DFT results

In experiments on C7H6Cl4N2O2 (Cc) at ambient pressure, the volume is 13.28 Å³/atom (295 K, diffraction).
Q: What does HSE06+D3 give for monoclinic C₇H₆Cl₄N₂O₂ (Cc) (pressure: 8 GPa)?
A: The V/N is 10.2 A^3/atom.

Experiment gives Cr2N (P-31m) at ambient pressure a volume of 9.97 Å³/atom (diffraction).
Task: estimate the SevenNet-l3i5 (machine-learned potential) result for beta-Cr₂N (pressure: 12 GPa).
Answer: V/N 9.4 A^3/atom

Task: estimate the LAK result for tetragonal AlSnAu₂Y (P4/nmm).
Answer: V/N 22.0 A^3/atom

Q: What does rigid-ion Morse (force field) give for orthorhombic GeSi₂O₆ (C222) (ε_biax = +0.8% in the (001) plane)?
A: The V/N is 15.0 A^3/atom.

Q: What does rev-vdW-DF2 give for rhombohedral Bi₈Te₃ (R-3m)?
A: The V/N is 35.3 A^3/atom.

Task: estimate the HSE06 result for orthorhombic Pt₂Pd₃RuSi₃ (Amm2).
Answer: V/N 14.2 A^3/atom

Task: estimate the GGA-PBEsol result for tetragonal Pt₄Mo (I4/m) (ε_biax = +2.4% in the (001) plane).
Answer: V/N 15.3 A^3/atom

Q: What does GGA-PBEsol give for SnAu2SbBi2 (Cm)?
A: The V/N is 26.9 A^3/atom.

In the lab, CoFe (Pm-3m) shows a volume of 11.66 Å³/atom (diffraction).
Task: estimate the MEAM (force field) result for CoFe (C2/m).
Answer: V/N 11.5 A^3/atom

Task: estimate the optPBE-vdW result for cubic InCuIrZr (F-43m).
Answer: V/N 17.5 A^3/atom

Q: What does GGA-PBEsol give for tetragonal CdPb₃Se₄ (P4/mmm) (ε_biax = +2% in the (100) plane)?
A: The V/N is 27.7 A^3/atom.

Task: estimate the PET-OMat-S+D3(BJ) (machine-learned potential) result for rhombohedral COS (R3m) (pressure: 3 GPa).
Answer: V/N 16.9 A^3/atom

Experimentally, NbKO3 (P4mm) at ambient pressure has a volume of 12.98 Å³/atom (diffraction).
Q: What does WC give for cubic perovskite NbKO₃ (pressure: 12 GPa)?
A: The V/N is 12.0 A^3/atom.

Q: What does MACE-MPA-0 (machine-learned potential) give for orthorhombic AuNi₂La₂ (Cmmm) (ε_biax = -1.6% in the (001) plane)?
A: The V/N is 21.6 A^3/atom.

Task: estimate the BLYP result for trigonal Ga₃In₃Sb₂As₄ (P3m1).
Answer: V/N 31.2 A^3/atom

Q: What does HSE06 give for triclinic Sc₄CSeS₂ (P-1) (ε_biax = +1.2% in the (001) plane)?
A: The V/N is 17.3 A^3/atom.

Q: What does r²SCAN give for hexagonal MoTaC₂ (P-6m2)?
A: The V/N is 10.9 A^3/atom.

Q: What does PET-OMat-S+D3(BJ) (machine-learned potential) give for tetragonal Hf₃Sr₄O₁₀ (I4/mmm) (pressure: 5 GPa)?
A: The V/N is 14.0 A^3/atom.

Q: What does GGA-PBEsol give for tetragonal ReTa₂ (I4/mmm)?
A: The V/N is 16.5 A^3/atom.

Task: estimate the SevenNet-0 (machine-learned potential) result for tetragonal Ga₅FeU (P4/mmm) (uniaxially strained by +2% along [110]).
Answer: V/N 17.5 A^3/atom

Q: What does SevenNet-l3i5 (machine-learned potential) give for Sc2S2Te (Immm)?
A: The V/N is 25.4 A^3/atom.

Task: estimate the r²SCAN result for SrCu2GeO4 (I-42m).
Answer: V/N 12.6 A^3/atom

Q: What does GGA-PBEsol give for VMn2Si (P4/mmm) (+1.5% biaxial strain in the (001) plane)?
A: The V/N is 11.2 A^3/atom.

Task: estimate the MEAM (force field) result for tetragonal Ni₄Co₁₅Fe (P4/mmm).
Answer: V/N 11.1 A^3/atom

Task: estimate the PET-OMat-S (machine-learned potential) result for orthorhombic In₂Sc₂SbTe₃ (Imm2).
Answer: V/N 29.8 A^3/atom

In experiments on C2H8N2 (P21/c) at ambient pressure, the volume is 7.22 Å³/atom (296 K, diffraction).
Q: What does LDA give for monoclinic C₂H₈N₂ (P2₁/c) (pressure: 2 GPa)?
A: The V/N is 5.6 A^3/atom.

Task: estimate the r2SCAN+rVV10 result for trigonal NbSn₂TiSe₈ (P3m1) (ε_biax = -3% in the (0001) plane).
Answer: V/N 23.3 A^3/atom

Q: What does SevenNet-0 (machine-learned potential) give for rhombohedral GaInZn₃Se₆ (R3)?
A: The V/N is 25.7 A^3/atom.

Q: What does GFN1-xTB (tight binding) give for tetragonal ordered InAlAs₀.₅P₂.₅ (I-4m2)?
A: The V/N is 22.8 A^3/atom.

Q: What does MACE-MPA-0+D3(BJ) (machine-learned potential) give for trigonal RuSrTeO₆ (P312)?
A: The V/N is 14.4 A^3/atom.

When VPbO3 (P4mm) is measured, the volume is 13.53 Å³/atom (300 K, diffraction).
Q: What does r²SCAN give for cubic perovskite VPbO₃?
A: The V/N is 11.7 A^3/atom.

In experiments on unstrained HgCu2GeS4 (I-42m), the volume is 19.84 Å³/atom (diffraction).
Task: estimate the HSE12+SOC result for stannite HgCu₂GeS₄ (I-42m) (ε_biax = +2% in the (100) plane).
Answer: V/N 20.4 A^3/atom